First-principles data

ordered AlAs$_{0.5}$P$_{0.5}$ (P$\bar{6}$m2, hexagonal), 1 + 1 superlattice | OFR2 | cell volume per atom 17 A^3/atom
NiPtGe$_4$ (P2$_1$2$_1$2, orthorhombic), 2 + 2 superlattice | HISS | cell volume per atom 16 A^3/atom
Mg2ZnAs2 (P3m1) | r2SCAN | cell volume per atom 20 A^3/atom
ordered TiSe$_{0.5}$S$_{0.5}$ (P$\bar{3}$m1, trigonal), 4 + 4 superlattice | PBEsol | cell volume per atom 15 A^3/atom
PtRhIn$_4$ (Pmmn, orthorhombic), 2 + 2 superlattice | PBEsol | cell volume per atom 21 A^3/atom
TiNbCo$_4$ (F$\bar{4}$3m, cubic), 1 + 1 superlattice | r2SCAN | cell volume per atom 13 A^3/atom
NdReGe (P4/nmm, tetragonal) | PET-OMat-S (machine-learned potential) | cell volume per atom 21 A^3/atom
ordered Hf$_{0.5}$Zr$_{0.5}$CuGa (P$\bar{6}$m2, hexagonal), 2 + 2 superlattice | r2SCAN+SOC | cell volume per atom 16 A^3/atom
Sc$_2$C (Fd$\bar{3}$m, cubic) | PBEsol | cell volume per atom 17 A^3/atom
MnIr$_3$ (P6$_3$/mmc, hexagonal) | PET-OMat-S (machine-learned potential) (remark: not the ground state) | cell volume per atom 14 A^3/atom
Mg4ZnSiAl4 (Pmma), 2 + 2 superlattice | HSE06 | cell volume per atom 18 A^3/atom
AlGaSe$_2$Te (R3m, rhombohedral) | r2SCAN+D3(BJ) | cell volume per atom 25 A^3/atom
AgAuC$_2$O$_6$ (R32, rhombohedral), 2 + 2 superlattice | PBEsol | cell volume per atom 11 A^3/atom
Os$_2$MnCoSn$_8$ (P422, tetragonal), 1 + 1 superlattice | PBEsol | cell volume per atom 19 A^3/atom
TaNbGaC (Pm), 1 + 1 superlattice | r2SCAN | cell volume per atom 14 A^3/atom
Ba2BiSbO6 (Cm), 2 + 2 superlattice | PBEsol | cell volume per atom 16 A^3/atom; vs expt.: Ba2BiSbO6 (R-3): volume 15.66 Å³/atom (diffraction)
ferroelectric LiTaO$_3$ (R3c, rhombohedral) | SCAN | cell volume per atom 10 A^3/atom; vs expt.: volume 10.57 Å³/atom (293 K, diffraction)
Cu3In (P63/mmc) | PBEsol | cell volume per atom 14 A^3/atom
CeSnO4 (R-3m), 1 + 1 superlattice | LAK | cell volume per atom 12 A^3/atom
Hf$_2$ZrGeN$_4$O$_2$ (P4mm, tetragonal), 2 + 2 superlattice | HSE06 | cell volume per atom 16 A^3/atom
ZrSeS (R$\bar{3}$m, rhombohedral), 2 + 2 superlattice | LDA | cell volume per atom 23 A^3/atom
ZrTaV$_4$ (F$\bar{4}$3m, cubic), 1 + 1 superlattice | PBEsol | cell volume per atom 15 A^3/atom
wurtzite GaAs | r2SCAN0 | cell volume per atom 22 A^3/atom; vs expt.: GaAs (F-43m): volume 22.59 Å³/atom (diffraction)
tetragonal GeP (I4mm) | SOGGA | cell volume per atom 17 A^3/atom; vs expt.: GeP (C2/m): volume 20.75 Å³/atom (90 K, diffraction)